DFT results

* KGd3O2NI3 (space group Fmmm, No. 69): r2SCAN+rVV10 atomic volume 26.5 Å³ per atom
* VO2 (space group Imma): r2SCAN+U atomic volume 11.0 Å³ per atom; vs measured: VO2 (P21/c): volume 9.84 Å³/atom (diffraction)
* Cs2Ni(CN)4 (space group I4/mcm): r2SCAN atomic volume 21.1 Å³ per atom
* Sr7LaIr4Ta4O24 (space group R3): r2SCAN atomic volume 12.7 Å³ per atom
* ordered OsGa0.5Al1.5 (space group C2, No. 5): r2SCAN+rVV10 atomic volume 13.8 Å³ per atom
* W3Re (space group Cmmm, No. 65): r2SCAN atomic volume 15.6 Å³ per atom
* LiY4GaSi2 (space group I4/mcm, No. 140): r2SCAN atomic volume 23.7 Å³ per atom
* MoZn2Al5 (space group P3): r2SCAN atomic volume 15.0 Å³ per atom
* Ca3NF3 (space group Pm-3m, No. 221): r2SCAN+rVV10 atomic volume 15.4 Å³ per atom
* Ca20PbHgSn6As6Se18 (space group P-3m1, No. 164): r2SCAN+rVV10 atomic volume 26.1 Å³ per atom
* Rb3SrIO6 (space group C2/c, No. 15): r2SCAN atomic volume 19.1 Å³ per atom
* CsPaO3 (space group C2/m, No. 12): r2SCAN atomic volume 22.0 Å³ per atom